Computed values

When L12 Co₃Nb (space group Pm3̄m) (ε_biax = -2% in the (001) plane) is calculated with GGA-PBE, the near-Fermi-level density of states (DOS, window half-width ≈ 0.2 eV) is 1.031 states/eV per atom, the average Fermi velocity is 2.547 10⁵ m/s, the strain-induced change in total energy is 12.26 meV/atom and the half-trace of the in-plane stress tensor (compression negative) is -8.121 GPa.
We ran PET-OMAD-S (machine-learned potential) on BeCd3S2Se2 (space group P3m1) and found that its compression modulus is 59 GPa.
Experiment gives AlSb (F-43m) a density of 4.18 g/cm³ (solid at its melting point) and a = 6.13 Å (zincblende, 293 K). When AlSb (space group F-43m) is calculated with GGA-PBEsol, the ρ_calc is 4.233 g/cm³, the average nearest-neighbor distance is 2.666 Å, the unit-cell parameter a is 6.157 Å and the ⟨d⟩ from the Sb site to its 4 NNs is 2.666 Å.
When Cu₃MnNi₄ (space group I4/mmm) is calculated with GGA-PBE, the near-Fermi-level density of states (DOS, window half-width ≈ 0.2 eV) is 0.942 states/eV per atom, the spin polarization near the Fermi level is -26.61 % and the largest on-site spin moment is 3.329 Bohr magnetons.
When CoRu2Cu (space group P-6m2) is calculated with PET-OMat-S (machine-learned potential) (remark: without LO-TO splitting), the highest-frequency Γ mode without LO–TO splitting is 280 cm^-1.
When NaNbS2 (space group P63/mmc) (-3.6% biaxial strain in the (10-10) plane) is calculated with GGA-PBE, the strain-induced change in total energy is 26.89 meV/atom and the half-trace of the in-plane stress tensor (compression negative) is -6.740 GPa.
When NbAsO₅ (space group P4/nmm) is calculated with GGA-PBEsol, the compression modulus is 105 GPa.
We ran r²SCAN on SnSiO₄ (space group Pc) (ε_biax = -1% in the (001) plane) and found that its atomic volume is 15.4 Å³/atom.
When Mg₃Lu (space group Pm3̄m) is calculated with r²SCAN, the near-Fermi-level density of states (DOS, window half-width ≈ 0.2 eV) is 0.698 states/eV per atom and the average Fermi velocity is 5.856 10⁵ m/s.
When InGaAs2 (space group P3m1) is calculated with GGA-PBE, the unit-cell parameter a is 4.212 Å, the unit cell dimension c is 6.954 Å, the ρ_calc is 5.198 g/cm³ and the average nearest-neighbor distance is 2.544 Å.
We ran LAK on WGeSi (space group Cmcm) and found that its atomic volume is 14.4 Å³/atom.
We ran PBE+D3(BJ) on MoTa₄S₈ (space group P3̄m1) (uniaxial strain ∥ [0001]: +1.5%) and found that its near-Fermi-level density of states (DOS, window half-width ≈ 0.4 eV) is 0.487 states/eV per atom, its strain-induced change in total energy is 0.722 meV/atom and its σ (uniaxial, tension positive) is 1.002 GPa.
When HfSi₃C₂Ge₂ (space group P3m1) is calculated with rev-vdW-DF2, the atomic volume is 15.1 Å³/atom.
Experimentally, unstrained TiO2 (P42/mnm) has a Poisson's ratio of 0.28 (296 K, purity 99.6%, sample density 4.01 g/cm3) and a longitudinal speed of sound of 9.26 km/s (Voigt-Reuss-Hill average of measured elastic constants). Experimentally, unstrained TiO2 (rutile, P42/mnm) has a C44 of 124.4 GPa (single crystal, 298 K, adiabatic), a transverse speed of sound of 5.137 km/s (single crystal, 298 K, Hill average from single-crystal constants, ultrasonic pulse) and a Debye temperature of 760 K. We ran MACE-MPA-0 (machine-learned potential) on TiO₂ (space group P4₂/mnm) (constrained to the SnO₂ lattice) and found that its elastic stiffness constant C44 is 66.50 GPa, its ν_H is 0.200, its longitudinal acoustic velocity (polycrystalline average) is 6.954 km s⁻¹, its S-wave velocity of the polycrystalline material is 4.258 km s⁻¹ and its Debye temperature from elastic constants is 602.5 K.
When Se₃Cl₂ (space group P2₁/c) is calculated with PBE+D3(BJ), the calculated direct band gap is 1.618 eV.
When MoZrN₂ (space group P3̄m1) is calculated with LDA (remark: doubtful), the near-Fermi-level density of states (DOS, window half-width ≈ 0.2 eV) is 0.335 states/eV per atom.
As measured, WCaBa2O6 (I4/m) has a band gap of 3.6 eV (powder, diffuse reflectance). When WCaBa₂O₆ (space group I4/m) is calculated with HSE06@PBE, the calculated direct band gap is 4.779 eV.
We ran rev-vdW-DF2 on SnGe₃Se₄ (space group Pm) (uniaxial strain ∥ [010]: +1.5%) and found that its strain-induced change in total energy is 0.830 meV/atom and its σ (uniaxial, tension positive) is 0.725 GPa.
We ran PBE+D4 on Al₂SeS (space group R3m) (ε_biax = +2.4% in the (0001) plane) and found that its electron band mass is 0.46 m_0.
When Al₄CuNiIr₂ (space group Cmmm) (uniaxial strain ∥ [010]: -1.2%) is calculated with GGA-PBEsol, the atomic volume is 12.9 Å³/atom.
We ran GGA-PBEsol on CoRu (space group P3m1) (ε_biax = +1% in the (0001) plane) and found that its near-Fermi-level density of states (DOS, window half-width ≈ 0.2 eV) is 1.090 states/eV per atom, its spin polarization near the Fermi level is -2.15 %, its largest on-site spin moment is 1.440 Bohr magnetons, its strain-induced change in total energy is 4.230 meV/atom and its half-trace of the in-plane stress tensor (compression negative) is 5.556 GPa.
In the lab, unstrained SiC (4H, P63mc) shows an electron mass of 0.36 m_e (300 K). We ran GFN1-xTB (tight binding) on 4H-SiC (space group P63mc) (+3% uniaxial strain along [0001]) and found that its electron band mass is 0.53 m_0.
When Pb2SeTe (space group Pmc21) (+1.5% biaxial strain in the (100) plane) is calculated with GGA-PBEsol, the distance from tellurium to the furthest atom in its first coordination sphere is 3.326 Å and the ε_⊥ (normal to the (100) plane) is -1.007 %.
When ZrInCN (space group P4/mmm) is calculated with SevenNet-0 (machine-learned potential), the elastic stiffness constant C44 is 86.29 GPa, the ν_H is 0.290, the longitudinal acoustic velocity (polycrystalline average) is 6.784 km s⁻¹, the S-wave velocity of the polycrystalline material is 3.692 km s⁻¹ and the Debye temperature from elastic constants is 522.4 K.
We ran PBE0 on WMoTe₄ (space group C2/m) (uniaxial strain ∥ [010]: -1.5%) and found that its calculated direct band gap is 1.994 eV.
We ran rigid-ion Morse (force field) on tetragonal TiBaO₃ and found that its energy difference ΔE with respect to the Amm2 phase is 0.00 meV/atom.
When WHfLi₂O₆ (space group P4/m) is calculated with GGA-PBEsol, the ρ_calc is 6.836 g/cm³, the average nearest-neighbor distance is 2.014 Å, the unit-cell parameter a is 5.397 Å, the unit cell dimension c is 3.938 Å and the ⟨d⟩ from the Hf site to its 6 NNs is 2.049 Å.
We ran GGA-PBEsol on a sheet of MoTe₂ and found that its calculated band gap E_g is 1.21 eV.
We ran SevenNet-l3i5 (machine-learned potential) on AgCrTe2 (space group R3m) (+1% biaxial strain in the (0001) plane) and found that its strain-induced change in total energy is 1.091 meV/atom and its half-trace of the in-plane stress tensor (compression negative) is 0.666 GPa.
When AlGaInN₃ (space group Cm) (ε_biax = +3% in the (001) plane) is calculated with GGA-PBEsol, the electron band mass is 0.14 m_0.
We ran r²SCAN on MnZrSr₂O₆ (space group P4/mmm) (remark: not the ground state; doubtful: it includes the strain energy of another functional's geometry) and found that its E_form is -3.07 eV atom⁻¹.
When Pb₂Mg₂TeSe₃ (space group R3m) is calculated with GGA-PBEsol, the ρ_calc is 5.083 g/cm³, the average nearest-neighbor distance is 2.696 Å, the unit-cell parameter a is 4.423 Å, the unit cell dimension c is 47.88 Å and the ⟨d⟩ from the Pb site to its 4 NNs is 2.961 Å.